Sn3TiO8 in Immm by r2SCAN → mean linear thermal expansivity at 100 K 1.1 ×10⁻⁶ K⁻¹, mean linear thermal expansivity at 200 K 3.1 ×10⁻⁶ K⁻¹, mean linear thermal expansivity at room temperature 4.4 ×10⁻⁶ K⁻¹, mean linear thermal expansivity at 400 K 5.1 ×10⁻⁶ K⁻¹, mean linear thermal expansivity at 500 K 5.6 ×10⁻⁶ K⁻¹, mean linear thermal expansivity at 700 K 6.0 ×10⁻⁶ K⁻¹
Ba4Hf3O10 in I4/mmm by r2SCAN → mean linear thermal expansivity at 1000 K 8.5 ×10⁻⁶ K⁻¹, mean linear thermal expansivity at 1300 K 8.5 ×10⁻⁶ K⁻¹
NiAs-type palladium monotelluride by r2SCAN → mean linear thermal expansivity at 1000 K 15.5 ×10⁻⁶ K⁻¹
FeLaGe3 in I4mm by r2SCAN → mean linear thermal expansivity at 1000 K 14.7 ×10⁻⁶ K⁻¹
CaN2 (calcium diazenide) in I4/mmm by r2SCAN → mean linear thermal expansivity at 100 K 9.3 ×10⁻⁶ K⁻¹, mean linear thermal expansivity at 200 K 17.2 ×10⁻⁶ K⁻¹, mean linear thermal expansivity at room temperature 19.6 ×10⁻⁶ K⁻¹, mean linear thermal expansivity at 400 K 21.0 ×10⁻⁶ K⁻¹, mean linear thermal expansivity at 500 K 21.0 ×10⁻⁶ K⁻¹, mean linear thermal expansivity at 700 K 21.0 ×10⁻⁶ K⁻¹
zinc-blende BP in F-43m by r2SCAN → mean linear thermal expansivity at 100 K 0.3 ×10⁻⁶ K⁻¹, mean linear thermal expansivity at 200 K 1.7 ×10⁻⁶ K⁻¹, mean linear thermal expansivity at room temperature 3.1 ×10⁻⁶ K⁻¹, mean linear thermal expansivity at 400 K 4.2 ×10⁻⁶ K⁻¹, mean linear thermal expansivity at 500 K 4.8 ×10⁻⁶ K⁻¹, mean linear thermal expansivity at 700 K 5.5 ×10⁻⁶ K⁻¹; vs lab value: linear thermal expansion coefficient = 3.2 10⁻⁶/K (zinc blende, 300 K, single-crystal XRD plus neutron powder diffraction)
Pt2YB in P6222 by r2SCAN → mean linear thermal expansivity at 100 K 5.3 ×10⁻⁶ K⁻¹, mean linear thermal expansivity at 200 K 6.8 ×10⁻⁶ K⁻¹, mean linear thermal expansivity at room temperature 7.5 ×10⁻⁶ K⁻¹, mean linear thermal expansivity at 400 K 7.9 ×10⁻⁶ K⁻¹, mean linear thermal expansivity at 500 K 8.1 ×10⁻⁶ K⁻¹, mean linear thermal expansivity at 700 K 8.3 ×10⁻⁶ K⁻¹
PdTa in P4/nmm by r2SCAN → mean linear thermal expansivity at 1000 K 7.6 ×10⁻⁶ K⁻¹, mean linear thermal expansivity at 1300 K 7.7 ×10⁻⁶ K⁻¹